At the HSE level, tetragonal Pd4Ir4Si3Ge [#107] shows a volume of 15.1 Å³/atom. According to GGA-PBEsol, trigonal PbCdSnTe3 [#156] has a volume of 30.4 Å³/atom. At the MACE-MPA-0 (machine-learned potential) level, Zn4Bi2O [I4/mmm] shows a volume of 19.5 Å³/atom. At the GGA-PBEsol level, post-perovskite magnesium metagermanate (-2% (100) biaxial strain) shows a volume of 8.9 Å³/atom. In the lab, unstrained MgGeO3 (C2/c) shows a volume of 10.88 Å³/atom (293 K, diffraction). According to MACE-MPA-0 (machine-learned potential), NaMoIn2F6 [Fm-3m] has a volume of 18.1 Å³/atom. At the vdW-DF2 level, WC-type NbN [P-6m2] (at 1.5 GPa) shows a volume of 11.6 Å³/atom. Experimentally, NbN (P-6m2) at ambient pressure has a volume of 10.44 Å³/atom (diffraction). At the HSE level, trigonal Fe9Al2Pt [#164] shows a volume of 13.1 Å³/atom. According to SCAN+rVV10, tetragonal HfMoNb [#129] has a volume of 17.9 Å³/atom. At the PET-OMat-S (machine-learned potential) level, cubic Laves phase ZrFe2 shows a volume of 14.5 Å³/atom. In experiments on ZrFe2 (Fd-3m), the volume is 14.83 Å³/atom (diffraction). According to HSE, orthorhombic copper cadmium germanium sulfide (-1% (010) biaxial strain) has a volume of 19.9 Å³/atom. When unstrained Cu2CdGeS4 (Pmn21) is measured, the volume is 19.85 Å³/atom (diffraction). According to MACE-MPA-0 (machine-learned potential), hexagonal tantalum diboride (-1.5% (10-10) biaxial strain) has a volume of 9.0 Å³/atom. Experimentally, unstrained TaB2 (P6/mmm) has a volume of 8.90 Å³/atom (diffraction). At the OFR2 level, cubic Ba3SnO5 [#215] shows a volume of 20.1 Å³/atom. At the MACE-MPA-0 (machine-learned potential) level, orthorhombic Pt3AlNi4 [#25] shows a volume of 13.2 Å³/atom. According to rigid-ion Morse (force field), Al4ZrTi2O12 [R-3] (-3% uniaxial strain along [11-20]) has a volume of 9.6 Å³/atom. At the r2SCAN+D3(BJ) level, W4Te3 [R-3m] shows a volume of 19.8 Å³/atom. At the r²SCAN level, delafossite silver aluminate [#166] (-0.8% [1-100] uniaxial strain) shows a volume of 10.9 Å³/atom. Experiment gives unstrained AgAlO2 (P63/mmc) a volume of 11.09 Å³/atom (diffraction).